Calculated properties

formula  symmetry  case  measured  theory  remark  result
monoclinic Ba$_{2}$Zn$_{2}$PAsO  Cm  -  -  r2SCAN meta-GGA  -  atomic volume 22.2 Å³ per atom
tetragonal platinum telluride (PtTe)  P4$_{2}$/m  -  -  DFT (PBEsol)  -  formation energy from the elements -0.21 eV/atom
tetragonal LuAgOSe  P4/nmm  -  -  r2SCAN meta-GGA  without LO-TO splitting  ω$_{max}$(Γ) 534 cm^-1
triclinic AgGaSO  P1  P1 order with 60% unlike pairs  -  r2SCAN meta-GGA  doubtful: a label or description may not fit the structure that was computed  median of the optical transition energies 6.395 eV; energy relative to the I212121 ordering 5.943 meV atom⁻¹
tetragonal strontium manganese silicide (SrMnSi)  P4/nmm  -  -  SevenNet-0 (machine-learned potential)  -  atomic volume 25.7 Å³ per atom
wurtzite-derived Mg$_{2}$PN$_{3}$  -  -2.4% biaxial strain in the (100) plane  unstrained Mg2PN3 (Cmc21): volume = 10.87 Å³/atom (diffraction)  DFT (PBEsol)  -  atomic volume 10.5 Å³ per atom
ScHSSe  Cmc21  +3% biaxial strain in the (010) plane  -  DFT-LDA  -  electron band mass 1.01 m0
hexagonal Mn-Ga-Al compound MnGa$_{2}$Al$_{6}$  P$\bar{6}$2m  -  -  PBEsol+DMFT  -  calculated bandgap 0.00 eV